r²SCAN predicts that ZnGa2SeSTe2 (P1) (-1% biaxial strain in the (100) plane) has a calculated energy band gap of 1.76 eV.

HSE06+D3 gives ScI3 (R-3) (-3% biaxial strain in the (0001) plane) a calculated energy band gap of 2.90 eV.

HSE predicts that B3 MgTe (ε_biax = +2.4% in the (001) plane, all other strains zero) has a calculated energy band gap of 2.99 eV. When unstrained MgTe (zincblende, F-43m) is measured, the band gap is 3.4 eV (direct, low temperature).

B3LYP predicts that KCoO2 (No. 129) (ε_biax = +2% in the (001) plane) (remark: not the ground state) has a calculated energy band gap of 2.87 eV.

PBEsol+D3 gives InAlSb2 (P-4m2) (-1% biaxial strain in the (001) plane) a calculated energy band gap of 0.45 eV.

GGA-PBEsol gives In4Te3 (No. 166) (in the Bi4Te3 lattice) a calculated energy band gap of 0.00 eV. Experiment gives unstrained In4Te3 (In4Se3 type, orthorhombic, Pnnm) a band gap of 0.48 eV (direct).

GW (G0W0@r2SCAN) gives K2YBiS4 (P2/m) (+2.25% uniaxial strain along [100]) a calculated energy band gap of 3.29 eV.

HSE03+SOC gives TaB3 (C2/m) (on the lattice of VB3) a calculated energy band gap of 0.00 eV.

HSE12s predicts that InN ([1-100], [0001] shear strain component = +4.5%) has a calculated energy band gap of 0.73 eV. In experiments on unstrained InN (P63mc), the band gap is 0.7 eV (300 K, direct).

HSE predicts that Sc2AlN3 (Pmmn) has a calculated energy band gap of 1.45 eV.

HSE06+D3(BJ) gives PtTe (R-3m) (+1.6% biaxial strain in the (0001) plane) a calculated energy band gap of 0.00 eV. Experiment gives unstrained PtTe (R-3m) a band gap of 0 eV (a metal, no gap).

mBJ gives KNO2 (No. 44) a calculated energy band gap of 4.63 eV.

HSE predicts that In2GeI4 (No. 12) (in the In2SnI4 lattice) has a calculated energy band gap of 1.95 eV.

SCAN predicts that TaVMoRh (F-43m) has a calculated energy band gap of 0.00 eV.

GGA-PBEsol predicts that Cd2HgZnS4 (No. 156) has a calculated energy band gap of 0.60 eV.

r2SCAN+SOC gives MgLaPd2 (No. 123) a calculated energy band gap of 0.00 eV.

HSE gives TaV3Pt4 (No. 139) a calculated energy band gap of 0.00 eV.

HSE gives Ta3Mo4 (R-3m) a calculated energy band gap of 0.00 eV.

DFT-LDA gives SnAs3 (No. 25) a calculated energy band gap of 0.00 eV.

HSE predicts that Y3PdCu2 (No. 123) has a calculated energy band gap of 0.00 eV.

HSEsol gives Ta5V (No. 123) a calculated energy band gap of 0.00 eV.

MS-B86bl gives BeAg2SnTe4 (No. 121) ([100], [001] shear strain component = +2.25%) a calculated energy band gap of 0.00 eV.

DFT-LDA gives KSnSe2S (No. 2) a calculated energy band gap of 0.85 eV.

HSE predicts that cubic Ni4N (ε_biax = +2.4% in the (001) plane, all other strains zero) has a calculated energy band gap of 0.00 eV.